potassium palladium arsenide K2PdAs2 in Cmcm by hybrid DFT (HSE06) -> calculated band gap 1.53 eV
GdIBrCl in C2/m by r2SCAN+rVV10 -> calculated band gap 2.22 eV
NbGeB in Cmcm by r2SCAN+rVV10 -> calculated band gap 0.00 eV
Ni2Pa3B2N3 in I4/mmm by DFT (r2SCAN) -> calculated band gap 0.00 eV
barium lanthanum palladium oxide BaLa2PdO5 in P4/mbm by hybrid DFT (HSE06) -> calculated band gap 4.27 eV
orthorhombic CaZrO3 in Pnma by hybrid DFT (HSE06) -> calculated band gap 5.66 eV
lanthanum iridium silicide LaIr2Si2 in P4/nmm by DFT (r2SCAN) -> calculated band gap 0.00 eV [measured: band gap = 0 eV (a metal, no gap)]
GeSiS3 in P2_1/c by hybrid DFT (HSE06) -> calculated band gap 2.90 eV
ordered Cs0.5Na1.5U2MoO10 in P-1 by hybrid DFT (HSE06) -> calculated band gap 3.66 eV
lanthanum lutetium scandium oxide La2LuScO6 in C2/m by hybrid DFT (HSE06) -> calculated band gap 5.48 eV
rhodium tantalum oxide RhTaO4 in I4_1md by hybrid DFT (HSE06) -> calculated band gap 2.75 eV
molybdenum iridium silicide MoIrSi in Pnma by DFT (r2SCAN) -> calculated band gap 0.00 eV
Th2ZnP2O2 in P-4m2, start: r²SCAN by GW (G₀W₀@r2SCAN) -> calculated band gap 0.88 eV
KLaSe2 in R-3m by hybrid DFT (HSE06) -> calculated band gap 3.03 eV
La2PO2 in P-1 by evGW0 -> calculated band gap 1.37 eV
Na2Th5(CN2)2N6 in P-3m1 by DFT (r2SCAN) -> calculated band gap 2.09 eV